Simulation summary

AuLi₂AsTe₄ (space group P4̄2m, No. 111); LDA; average volume per atom: 28.9 A^3/atom
Ba₂CuCrF₈ (space group Fmmm, No. 69), biaxial ε∥ = -0.75%, (100) plane; PET-OMat-S (machine-learned potential); average volume per atom: 17.3 A^3/atom
ScBN₂ (space group P3m1, No. 156); PBEsol; average volume per atom: 10.0 A^3/atom
CsCdAs₃O₆ (space group R3, No. 146); PBEsol; average volume per atom: 19.9 A^3/atom
Sn₂Si₄C₅Ge (space group P3m1, No. 156), biaxial ε∥ = -1%, (0001) plane; rev-vdW-DF2; average volume per atom: 13.7 A^3/atom
In₄NPSb₂ (space group R3m, No. 160), at 1 gigapascals; PBEsol; average volume per atom: 26.5 A^3/atom
HfTi₃Si₂Ge₂ (space group Pm, No. 6); PW91; average volume per atom: 16.3 A^3/atom
Sn₄Ge₂Se₃Te₃ (space group P2/m, No. 10), at 4 gigapascals; PET-OMat-S (machine-learned potential); average volume per atom: 26.5 A^3/atom
BaCaAl8 (space group Cmmm); MACE-MPA-0 (machine-learned potential); average volume per atom: 22.4 A^3/atom
rock-salt HfN; r²SCAN+SOC; average volume per atom: 11.5 A^3/atom; vs expt.: volume = 11.53 Å³/atom (diffraction)
GeSiN2O (space group P21), -1.2% biaxial strain in the (001) plane; PBE; average volume per atom: 12.9 A^3/atom
GeS2 (space group Pa-3); PBE; average volume per atom: 18.4 A^3/atom; vs expt.: GeS2 (I-42d): volume = 22.88 Å³/atom (diffraction)